Simulation summary

With GGA-PBEsol, we obtain for CuNa5O2Te in P4/mmm a volume of 20.5 Å³ per atom.
Calculations on MgZnInSn in P3m1 with r²SCAN+SOC yield an electronic density of states near the Fermi level (within about 0.2 eV) of 0.375 states/eV per atom and a Fermi velocity averaged over the Fermi surface of 8.969 10⁵ m/s.
With DFT-LDA, we obtain for NbAu3Se4 in P-43m a ΔEf of -0.13 eV per atom.
Calculations on Zn3BeS4 in P-43m with SevenNet-0 (machine-learned potential) yield a bulk modulus of 75 GPa.
With DFT-LDA, we obtain for RhRbTe2 in P-3m1 (remark: doubtful: it includes the strain energy of another functional's geometry) a ΔEf of -0.62 eV per atom.
With GGA-PBEsol, we obtain for Sr2SeH2 in I4/mmm (on the lattice of Sr2TeH2) a static dielectric constant κ of 21.3.
Calculations on Pb2SrO2I2 in C2/m with CAM-B3LYP yield a calculated smallest direct gap of 6.205 eV.
Calculations on KH4WNS4 in I-4 with rev-vdW-DF2 yield a ΔEf of -0.64 eV per atom.
With SG4, we obtain for Ti3SiC in Pm-3m an electronic density of states near the Fermi level (within about 0.2 eV) of 0.949 states/eV per atom, a shear modulus (VRH average) of 51.70 GPa, a Hill-averaged Young's modulus of 141.2 GPa, a c11 of 263.9 GPa, a c12 of 130.4 GPa and a c44 of 43.54 GPa.
Calculations on NbRbS2 in P-6m2 with HSE yield a calculated Eg of 1.21 eV.
Calculations on ordered Mg0.5Cd0.5O in R-3m (+2.4% biaxial strain parallel to (0001)) with GGA-PBEsol yield a ΔE vs. the undeformed cell of 9.970 meV atom⁻¹ and an avg. in-plane stress (+ = tension) of 5.942 GPa.
Calculations on CsNaZn2P2 in P-3m1 with DFT-LDA yield a me* of 0.41 m0.
Calculations on Ni3W4 in P6/mmm with EAM (force field) yield a shear modulus (VRH average) of 98.00 GPa, a Hill-averaged Young's modulus of 254.4 GPa, a c11 of 391.8 GPa, a c12 of 160.4 GPa, a c13 of 106.2 GPa and a c33 of 367.0 GPa.
With PET-OMat-S (machine-learned potential), we obtain for ZnAl4Sb4S in R3m (remark: without LO-TO splitting) an ω_max(Γ) of 420 cm-1.
Calculations on WFeBa2O6 double perovskite in Fm-3m with v2-sregTM yield a net magnetization of 0.40 μ_B/atom.
Calculations on Zr2V2C3Si in Imm2 with HSE (remark: doubtful: it includes the strain energy of another functional's geometry) yield a ΔEf of -0.25 eV per atom.
With GGA-PBEsol, we obtain for FeNaO6I in P312 a net magnetization of 0.22 μ_B/atom.
With HSE, we obtain for LaAg2Al2 in I4/mmm (at 3 GPa) a frequency of the lowest Γ-point optical mode (negative values denote imaginary frequencies) of 64.11 cm-1.
With GGA-PBEsol, we obtain for NbRb3SeTe3 in R3m (+1.2% biaxial strain parallel to (0001)) (remark: doubtful) a static dielectric constant κ of 9.3.
Calculations on PbSe in R3m with r²SCAN yield a calculated Eg of 1.65 eV. As measured, PbSe (phase not stated) has a band gap of 0.27 eV (bulk).
With GGA-PBEsol, we obtain for In4Ag2Sc in P4/mmm a volume of 21.4 Å³ per atom.
With mTASK, we obtain for Al2GaB2As5 in R3m a me* of 0.21 m0.
Calculations on Sc3BPb in Pm-3m with PET-OMAD-S (machine-learned potential) yield a volume of 19.8 Å³ per atom. Experiment gives it a volume of 19.75 Å³/atom (diffraction).
Calculations on LuPdAs in Pnma with GGA-PBEsol yield a shear sound speed (polycrystalline) of 2.375 km s⁻¹ and a ΘD (elastic) of 302.2 K.